TiAg (Pm3̄m) / DFT-PBE / elastic stiffness c12: 103.2 GPa / elastic stiffness c44: 65.22 GPa / maximum local spin moment: 0.744 μ_B / Poisson's ratio ν_H in the Hill approximation: 0.368
nickel (Ni) / DFT (LDA) / elastic stiffness c12: 205.9 GPa / elastic stiffness c44: 154.4 GPa / maximum local spin moment: 0.601 μ_B; vs measured: C12 150 GPa (fcc, single crystal, 300 K), C44 131.7 GPa (0 K), ordered moment 0.62 μB (for Ni, neutron scattering)